Calculated properties

We ran HSE06 on fluorite-type LaH₂ [Fm3̄m] and found that its calculated E_gap is 0.00 eV. In the lab, it shows a band gap of 0 eV (metallic, no gap). We ran LDA on PdV2Se6 [C2/m] (remark: doubtful: it includes the strain energy of another functional's geometry) and found that its ΔHf is -0.58 eV/atom. When NpS₂ [P4/nmm] is calculated with HSE06, the V/N is 20.7 Å3/atom. When Na₄HgP₂ [R3̄m] (uniaxial strain ε = -1.5% along [0001]) is calculated with HSE06@PBE, the calculated E_gap is 1.61 eV. When Pd₃TeSSe₄ [P3m1] is calculated with r2SCAN+D3(BJ), the DOS within ~0.2 eV of EF is 0.414 states/eV per atom. We ran rev-vdW-DF2 on anorpiment (As₂S₃) [P1̄] (at a pressure of 0.5 GPa) and found that its average electron effective mass is 0.58 m₀. We ran rev-vdW-DF2 on PdZn [Pmmn] and found that its DOS within ~0.2 eV of EF is 0.326 states/eV per atom and its average Fermi velocity is 8.167 10⁵ m/s. When Na3SiTe3 [C2/m] is calculated with HLE17, the calculated E_gap is 2.07 eV.